PBEsol run on MnFe2Al4 in R-3m, at 20 GPa (remark: doubtful) finished: volume = 11.7 Å³ per atom
HSE06 run on RuGaCl6 in R-3, -3% biaxial strain in the (0001) plane finished: volume = 20.2 Å³ per atom
PBEsol run on trigonal PbGe₁₄Si in #156 finished: volume = 23.7 Å³ per atom
SevenNet-0 (machine-learned potential) run on NaVO2 in P2/c finished: volume = 11.1 Å³ per atom
PET-MAD-S 1.6 (machine-learned potential) run on tetragonal Mg₃Pd₄Al in #139 finished: volume = 15.3 Å³ per atom
vdW-DF2 run on Sr in Im-3m finished: volume = 51.0 Å³ per atom [lab value: Sr (Fm-3m): volume 56.32 Å³/atom (diffraction)]
PBEsol run on rhombohedral V₇Cr₆ in #166, +3% (0001) biaxial strain finished: volume = 12.8 Å³ per atom
r2SCAN run on Rb2TiBrCl5 in I4mm, +2.25% uniaxial strain along [110] finished: volume = 28.8 Å³ per atom
PBEsol run on rhombohedral MgGa₂Se₄ in #160 finished: volume = 22.6 Å³ per atom
r2SCAN run on triclinic In₇N₃Sb₂As₂ in #1, P = 1.5 GPa finished: volume = 22.9 Å³ per atom
rev-vdW-DF2 run on monoclinic In₃GaS₄ in #8 finished: volume = 25.5 Å³ per atom
HSE06 run on monoclinic Ta₂Se₃ in #11, uniaxial [100] strain of +0.5% finished: volume = 20.0 Å³ per atom